With HSE06, we obtain for intermetallic CrRh₂In in I4/mmm, No. 139 a largest atomic spin magnetic moment of 3.347 Bohr magnetons. With MS0, we obtain for the scandium titanium chromium oxide ScTi₂CrO₆ in R3, No. 146 (remark: doubtful) a largest atomic spin magnetic moment of 2.728 Bohr magnetons. Calculations on La2Fe2O3S2 in I4/mmm (+2.4% uniaxial strain along [110]) with PBEsol yield a largest atomic spin magnetic moment of 3.102 Bohr magnetons and an energy relative to the unstrained structure of 4.210 meV atom⁻¹. In the lab, unstrained La2Fe2O3S2 (anti-Sr2MnO2Mn2Sb2 type, tetragonal, I4/mmm) shows an ordered moment of 3.3 μB (for Fe, 1.8 K, neutron powder diffraction). With LDA, we obtain for Cs2LiCrH6 in P-3m1 (on the lattice of Rb2LiCrH6) a largest atomic spin magnetic moment of 2.810 Bohr magnetons. Calculations on AmRbO₂F₂ in R-3m, No. 166 (biaxial ε_∥ = +1.5%, (11-20) plane) with HSE06 yield a largest atomic spin magnetic moment of 3.519 Bohr magnetons. Calculations on ZnCoCa₂O₂S₂ in P3m1, No. 156 with TPSS yield a largest atomic spin magnetic moment of 2.203 Bohr magnetons. With r²SCAN0, we obtain for the potassium manganese sulfide K₂MnS₂ in Ibam, No. 72 a largest atomic spin magnetic moment of 4.485 Bohr magnetons. Experimentally, it has an ordered moment of 2.279 μB (orthorhombic K2MnS2 type, single crystal, for Mn, 4 K, single-crystal neutron diffraction). Calculations on the rubidium iridium oxide Rb₄IrO₄ in C2/m, No. 12 with PBEsol+SOC yield a largest atomic spin magnetic moment of 1.366 Bohr magnetons and a largest single-atom μ_orb (magnitude) of 0.132 Bohr magnetons. Calculations on Sc3Ni2Si3 in Cmcm with PBE yield a largest atomic spin magnetic moment of 0.000 Bohr magnetons. With PBEsol, we obtain for the sodium aluminum iron oxide Na₂AlFeO₄ in P2/m, No. 10 a largest atomic spin magnetic moment of 3.860 Bohr magnetons. With r2SCAN, we obtain for the rubidium chromium oxide Rb₃CrO₈ in I-42m, No. 121 (lattice fixed to that of K₃CrO₈) a largest atomic spin magnetic moment of 1.265 Bohr magnetons. Calculations on the strontium cobalt gallium oxide Sr₂CoGa₂O₆ in C2/m, No. 12 with OFR2 yield a largest atomic spin magnetic moment of 2.600 Bohr magnetons. With r²SCAN+D3(BJ), we obtain for the zirconium titanium vanadium sulfide Zr₂TiVS₈ in P-3m1, No. 164 (pressure: 4 GPa) a largest atomic spin magnetic moment of 1.284 Bohr magnetons. With HISS, we obtain for the chromium selenide Cr₃Se₄ in P-1, No. 2 (biaxial ε_∥ = +3%, (001) plane) a largest atomic spin magnetic moment of 3.375 Bohr magnetons. As measured, unstrained Cr3Se4 (C2/m) has an ordered moment of 4 μB (for Cr, 4.2 K, Cr I site). Calculations on Re₃S₃SeTe₂ in Cm, No. 8 with TM yield a largest atomic spin magnetic moment of 0.498 Bohr magnetons. Calculations on LiOsAs2O6 in R3 with PBEsol yield a largest atomic spin magnetic moment of 1.940 Bohr magnetons.